Calculated properties

## ScNbRuIn (P4mm, no. 99), -0.8% uniaxial strain parallel to [100]
PET-OMat-S (machine-learned potential) results
volume per atom: 19.0 Å³ per atom

## ordered Sc3Sn0.5Ge0.5S2 (C2/m, no. 12), +2% uniaxial strain parallel to [010]
r²SCAN results
volume per atom: 19.6 Å³ per atom

## CoPt4Ni8 (C2/m, no. 12)
GGA-PBEsol results
volume per atom: 12.0 Å³ per atom

## Ge8Si7C (R3m, no. 160)
PET-OMat-S (machine-learned potential) results
volume per atom: 20.8 Å³ per atom

## PtPdAgGa (P4mm)
HSEsol results
volume per atom: 14.9 Å³ per atom

## defect chalcopyrite CdAl2S4
r²SCAN results
volume per atom: 22.7 Å³ per atom
experiment: volume 22.82 Å³/atom (diffraction)

## Gd3Pt2AuIn3 (P-62m, no. 189)
HSEsol results
volume per atom: 21.8 Å³ per atom

## PdCoNi2Ge2 (P-6m2)
GGA-PBEsol results
volume per atom: 12.3 Å³ per atom

## Zr3WSe8 (R-3m)
rVV10 results
volume per atom: 25.2 Å³ per atom

## CaCdOS (P63mc, no. 186), +1.5% uniaxial strain parallel to [0001]
PET-MAD-S 1.6+D3(BJ) (machine-learned potential) results
volume per atom: 19.3 Å³ per atom

## CH4N2O (P4/nmm, no. 129)
HSE06+D3(BJ) results
volume per atom: 8.9 Å³ per atom

## HgPb3Se2Te2 (Cmmm), +1.2% biaxial strain in the (010) plane
GFN1-xTB (tight binding) results
volume per atom: 28.1 Å³ per atom